Q: What does r²SCAN0 give for a neutral antimony antisite on the arsenic site (site 5 of 5) in Ga₂In₆As₅Sb₃ in No. 8 (32-atom cell)?
A: The calculated largest gap near EF is 1.130 eV and the calculated electronic gap between occupied and empty levels is 1.130 eV.

Q: What does HSE give for Na2SrThTe4 in P2/m?
A: The calculated largest gap near EF is 1.928 eV and the calculated electronic gap between occupied and empty levels is 1.928 eV.

Measurements on undoped SnSrO3 (Pnma) find a band gap of 3.9 eV (powder, 295 K, UV-Vis-NIR reflectance).
Q: What does GGA-PBEsol give for rubidium incorporated on the strontium sublattice in orthorhombic SnSrO₃ in No. 62 (1 in 8)?
A: The calculated largest gap near EF is 1.828 eV and the calculated electronic gap between occupied and empty levels is 0.000 eV.

Q: What does r²SCAN give for Pb2CdS2Se in P1?
A: The calculated largest gap near EF is 1.048 eV and the calculated electronic gap between occupied and empty levels is 1.048 eV.

Task: estimate the DD-r²SCANH result for AgLuCs₂Cl₆ in No. 225.
Answer: calculated largest gap near EF 7.239 eV and calculated electronic gap between occupied and empty levels 7.239 eV

Task: estimate the LC-ωPBE result for Ta₂SrBa₃O₉ in No. 164.
Answer: calculated largest gap near EF 10.46 eV and calculated electronic gap between occupied and empty levels 10.46 eV

Q: What does revTPSS give for a neutral tellurium vacancy (site 3 of 3) in SnGe₄S₂Te₃ in No. 8 (30-atom cell)?
A: The calculated largest gap near EF is 0.305 eV and the calculated electronic gap between occupied and empty levels is 0.305 eV.

Experiment gives undoped MnP4 (monoclinic 8-layer (8L), C2/c) a band gap of 0.28 eV (single crystal, thermal gap, twice the resistivity activation energy, resistivity vs temperature).
Task: estimate the HSE result for As substituting for P (site 8 of 8) in MnP4 in Cc (1 in 32).
Answer: calculated largest gap near EF 1.700 eV and calculated electronic gap between occupied and empty levels 1.700 eV

Experimentally, WMoS2Se2 (alloy, P63/mmc) has an optical gap of 1.74 eV (nanostructure, UV-Vis absorbance).
Q: What does HSE give for WMoS2Se2 in P-6m2?
A: The calculated largest gap near EF is 0.781 eV and the calculated electronic gap between occupied and empty levels is 0.781 eV.

Task: estimate the HSE12+SOC result for a neutral S-on-Se antisite (site 2 of 3) in Zn4SSe3 in Cm (32-atom cell).
Answer: calculated largest gap near EF 2.711 eV and calculated electronic gap between occupied and empty levels 2.711 eV

As measured, undoped ZnS (sphalerite, F-43m) has a band gap of 3.6 eV.
Q: What does HSE give for Rh substituting for Zn in zinc-blende ZnS in F-43m (12.5% Rh)?
A: The calculated largest gap near EF is 1.425 eV, the calculated electronic gap between occupied and empty levels is 1.425 eV, the total spin moment per cell is 3 μB and the maximum atom-resolved spin moment is 1.875 μB.

Task: estimate the optB88-vdW result for a neutral gold antisite on the magnesium site in Au₂MgO₄ in No. 15 (28-atom cell) (remark: doubtful).
Answer: calculated largest gap near EF 0.622 eV

Q: What does DD-RSH-CAM give for Ba₂LiNaH₆ in No. 123?
A: The calculated largest gap near EF is 3.868 eV and the calculated electronic gap between occupied and empty levels is 3.868 eV.

Task: estimate the HSE result for Bi substituting for Te in a sheet of TeSe2 (1 in 12) (remark: doubtful: the cells may differ in a second way, such as a distortion that only some of them made, so their differences needn't come from the stated change).
Answer: calculated largest gap near EF 1.566 eV and calculated electronic gap between occupied and empty levels 1.566 eV

Q: What does SCAN give for mercury incorporated on the gallium sublattice (next to 3 As and 1 P) in Al₃Ga₃PAs₅ in No. 25 (1 in 6)?
A: The calculated largest gap near EF is 0.959 eV and the calculated electronic gap between occupied and empty levels is 0.000 eV.

As measured, undoped Ga2S3 (monoclinic, Cc) has a band gap of 3.05 eV (single crystal, 300 K, thermoreflectance).
Q: What does GAM give for manganese incorporated on the gallium sublattice (site 1 of 2) in monoclinic Ga₂S₃ in No. 9 (1 in 24)?
A: The calculated largest gap near EF is 1.981 eV and the calculated electronic gap between occupied and empty levels is 0.048 eV.

Task: estimate the HSE06+D3(BJ) result for Al₃Ga₅Te₃Se₅ in No. 156.
Answer: calculated largest gap near EF 1.059 eV and calculated electronic gap between occupied and empty levels 1.059 eV

Task: estimate the HSE result for W substituting for V in KVCl6 in F-43m (1 in 4) (remark: doubtful).
Answer: calculated largest gap near EF 1.160 eV and calculated electronic gap between occupied and empty levels 1.160 eV

Task: estimate the HSE06+D3(BJ) result for a neutral sulfur antisite on the carbon site (2-fold site) in H₈CdC₄N₆S₄ in No. 2 (46-atom cell).
Answer: calculated largest gap near EF 3.061 eV and calculated electronic gap between occupied and empty levels 3.061 eV

Q: What does MN12-SX give for InRhZrMg in No. 216?
A: The calculated largest gap near EF is 0.855 eV and the calculated electronic gap between occupied and empty levels is 0.855 eV.

Task: estimate the HSE result for a neutral tellurium vacancy (next to 2 Cd, 1 Hg and 1 Zn) in Zn₂HgCd₃Te₆ in No. 6 (24-atom cell).
Answer: calculated largest gap near EF 1.410 eV and calculated electronic gap between occupied and empty levels 1.410 eV

As measured, undoped SnSrP2O8 (phase not stated) has an optical gap of 3.76 eV (UV absorption edge, UV-Vis absorption).
Q: What does r²SCAN+D3(BJ)-ATM give for a neutral hydrogen interstitial in SnSrP₂O₈ in No. 147 (36-atom cell)?
A: The calculated largest gap near EF is 2.904 eV and the calculated electronic gap between occupied and empty levels is 0.599 eV.

Q: What does HSE give for a neutral In vacancy (site 1 of 3) in In3GaAl3P7 in Cm (42-atom cell) (remark: doubtful: a hybrid seldom loses a moment, so this one has probably kept a false state from its start)?
A: The calculated largest gap near EF is 0.746 eV, the calculated electronic gap between occupied and empty levels is 0.000 eV, the total spin moment per cell is 0.000 μB and the maximum atom-resolved spin moment is 0.462 μB.

Task: estimate the CAM-B3LYP result for Pb substituting for Ga (site 5 of 7) in Ga7AlTe4Se4 in P3m1 (1 in 21) (remark: doubtful).
Answer: calculated largest gap near EF 1.126 eV and total spin moment per cell 1 μB

Task: estimate the SCAN result for a neutral B-on-As antisite (site 2 of 6) in GaBAs2 in P3m1 (48-atom cell).
Answer: calculated largest gap near EF 0.501 eV and calculated electronic gap between occupied and empty levels 0.000 eV

Q: What does CAM-B3LYP give for Te substituting for Se in Cd3HgS3Se in Amm2 (1 in 4)?
A: The calculated largest gap near EF is 3.642 eV and the calculated electronic gap between occupied and empty levels is 3.642 eV.

Q: What does r²SCAN give for a neutral oxygen vacancy (site 1 of 2) in Ge₂HfTiO₆ in No. 160 (40-atom cell)?
A: The calculated largest gap near EF is 1.275 eV and the calculated electronic gap between occupied and empty levels is 1.275 eV.

Task: estimate the GW (G0W0 from r²SCAN) result for chlorine incorporated on the oxygen sublattice (4-fold site) in Ni₂SrAs₂O₈ in No. 148 (1 in 32).
Answer: calculated largest gap near EF 2.217 eV and calculated electronic gap between occupied and empty levels 2.217 eV

When GaP0.25As0.75 (alloy, F-43m) is measured, the band gap is 1.72 eV (film, photoluminescence).
Task: estimate the r²SCAN result for ordered GaP₀.₂₅As₀.₇₅ in No. 6.
Answer: calculated largest gap near EF 1.244 eV and calculated electronic gap between occupied and empty levels 1.244 eV

Q: What does r²SCAN+rVV10 give for sodium incorporated on the magnesium sublattice in ZnCd₂MgTe₄ in No. 25 (1 in 4)?
A: The calculated largest gap near EF is 1.679 eV and the calculated electronic gap between occupied and empty levels is 0.000 eV.

Q: What does r²SCAN give for a neutral sulfur vacancy (site 6 of 6) in Zn₇S₆Se in No. 160 (42-atom cell)?
A: The calculated largest gap near EF is 1.979 eV and the calculated electronic gap between occupied and empty levels is 1.979 eV.

Task: estimate the B3PW91 result for Lu₂CaO₄ in No. 227.
Answer: calculated largest gap near EF 5.768 eV and calculated electronic gap between occupied and empty levels 5.768 eV